{"formula": "Rb2Sn2BiAs", "sg": "P3m1", "xc": "r2SCAN+rVV10", "atomic volume [Å³ per atom]": 36.5}
{"formula": "La₄P₅Y", "sg": "I4/m", "xc": "r2SCAN+rVV10", "atomic volume [Å³ per atom]": 26.7}
{"formula": "Hg₂INaO₂", "sg": "P6₂22", "xc": "r2SCAN", "atomic volume [Å³ per atom]": 21.8, "expt.": "volume 21.50 Å³/atom (diffraction)"}
{"formula": "ThIrBC", "sg": "P4/nmm", "xc": "r2SCAN", "atomic volume [Å³ per atom]": 14.4}
{"formula": "RbTbCdBr6", "sg": "P-31c", "xc": "r2SCAN+rVV10", "atomic volume [Å³ per atom]": 36.3}
{"formula": "Ba₃MgZn", "sg": "Cmcm", "xc": "r2SCAN", "atomic volume [Å³ per atom]": 43.5}
{"formula": "CaEu₃O₁₂V₄", "sg": "Pm", "xc": "r2SCAN+U", "atomic volume [Å³ per atom]": 11.3}
{"formula": "AlCoGaRu", "sg": "F4̄3m", "xc": "r2SCAN", "atomic volume [Å³ per atom]": 12.5}
{"formula": "Li(NH3)2Br", "sg": "C2/c", "xc": "r2SCAN+rVV10", "atomic volume [Å³ per atom]": 11.5}
{"formula": "YNb3(PO4)6", "sg": "R3", "xc": "r2SCAN", "atomic volume [Å³ per atom]": 14.7}
{"formula": "LiAcVN3", "sg": "Cmcm", "xc": "r2SCAN", "atomic volume [Å³ per atom]": 12.3}
{"formula": "F₁₂PuRb₂Zn₃", "sg": "C2/m", "xc": "r2SCAN+U", "atomic volume [Å³ per atom]": 14.9}
{"formula": "AlCsHP", "sg": "P6₃mc", "xc": "r2SCAN", "atomic volume [Å³ per atom]": 23.5}
{"formula": "Co₅Ga₃", "sg": "Cmmm", "xc": "r2SCAN", "atomic volume [Å³ per atom]": 11.6}
{"formula": "BaYbCo4O7", "sg": "Pna21", "xc": "r2SCAN+U", "atomic volume [Å³ per atom]": 13.4, "expt.": "volume 13.34 Å³/atom (diffraction)"}
{"formula": "Cl₁₀Cs₃NRe₂", "sg": "I4/mmm", "xc": "r2SCAN+rVV10", "atomic volume [Å³ per atom]": 29.5}
{"formula": "Fe₃Pt₆Rh", "sg": "P2₁/m", "xc": "r2SCAN", "atomic volume [Å³ per atom]": 14.4}
{"formula": "FeNi₆Pd", "sg": "P6̄m2", "xc": "r2SCAN", "atomic volume [Å³ per atom]": 11.3}
{"formula": "VFeCo", "sg": "I4mm", "xc": "r2SCAN", "atomic volume [Å³ per atom]": 12.0}
{"formula": "Mn₃O₁₄P₄", "sg": "P1", "xc": "r2SCAN+U", "atomic volume [Å³ per atom]": 14.0}
{"formula": "Cu₃Fe₂Pt₄", "sg": "C2/m", "xc": "r2SCAN", "atomic volume [Å³ per atom]": 13.5}
{"formula": "CaCuNi", "sg": "Cm", "xc": "r2SCAN", "atomic volume [Å³ per atom]": 17.0}
{"formula": "Ca₃CuRh₂", "sg": "P4/mmm", "xc": "r2SCAN", "atomic volume [Å³ per atom]": 20.4}
{"formula": "Eu2Mg3H10", "sg": "C2/m", "xc": "r2SCAN", "atomic volume [Å³ per atom]": 11.0}